Task: estimate the LDA result for Bi impurity in strained Si(001) under Br (ε = −1%, Δμ_Br = −0.4 eV).
Answer: E_surf 0.644 J m-2, clearing chemical potential -1.10 eV, mean surface stress τ 0.279 N/m, distance in Δμ to the closest phase boundary 0.70 eV and segregation energy ΔE_seg -1.80 eV

Task: estimate the DFT-r2SCAN result for NaAlSi (P4/nmm).
Answer: net spin moment 0.0 μ_B/atom

Task: estimate the DFT-r2SCAN result for As1 La1 Rh1 Si2 (I4mm, tetragonal).
Answer: ΔHf -0.9 eV atom⁻¹

Task: estimate the r2SCAN+rVV10 result for the (100) face of F3 In1 Mg1 (Pm-3m, cubic).
Answer: E_vac − E_VBM 5.5 eV

Task: estimate the DFT-r2SCAN result for Co1 Mo1 Ni2 (I4/mmm, tetragonal).
Answer: atomic volume 12 Å^3/atom

Q: What does DFT-r2SCAN give for Ba1 Pt2 Y1 (Pmmn, orthorhombic)?
A: The ΔHf is -1.1 eV atom⁻¹.

Q: What does DFT-r2SCAN give for the (10-11) face of P1 Pt1 Tb1 (P-6m2, hexagonal)?
A: The surface energy per unit area is 1.2 J m-2.

Task: estimate the r2SCAN+rVV10 result for Ag4 Au3 Pd2 (Cm, monoclinic).
Answer: net spin moment 0.0 μ_B/atom

Task: estimate the r2SCAN+rVV10 result for the (001) face of Be1 Ca1 Ge1 (P4/nmm, tetragonal).
Answer: work function 2.2 eV

Q: What does r2SCAN+rVV10 give for Cl1 Ga1 Te1 (P3m1, trigonal)?
A: The atomic volume is 31 Å^3/atom.
In the lab, Cl1 Ga1 Te1 (Pnnm) shows a volume of 28.80 Å³/atom (diffraction).

Task: estimate the r2SCAN+rVV10 result for Li3LuI6 (C2).
Answer: ρ 4.92 g cm⁻³, ΔE vs. competing phases 2 meV atom⁻¹ and cohesive energy of the solid 3.25 eV atom⁻¹

Task: estimate the r2SCAN+rVV10 result for NaPt3B (Pm-3m).
Answer: ΔHf -0.3 eV atom⁻¹

Q: What does vdW-DF3-opt2 give for rucklidgeite (PbBi2Te4) (R-3m, rhombohedral)?
A: The calculated bandgap energy is 0.4 eV.
In experiments on PbBi2Te4 (R-3m), the band gap is 0.23 eV (an indirect gap, at 17 K, by angle-resolved photoemission, on a single crystal).

Task: estimate the DFT-r2SCAN result for BaAgSb (P63/mmc).
Answer: ΔHf -0.9 eV atom⁻¹

Task: estimate the r2SCAN+rVV10 result for Ga2 I2 O5 Sr3 (I4/mmm, tetragonal).
Answer: ρ 5.60 g cm⁻³, ΔE vs. competing phases 33 meV atom⁻¹ and cohesive energy of the solid 4.87 eV atom⁻¹

Task: estimate the GW (G0W0 from r2SCAN) result for NaLi4H5 (R-3m) (start: r²SCAN).
Answer: calculated bandgap energy 6.0 eV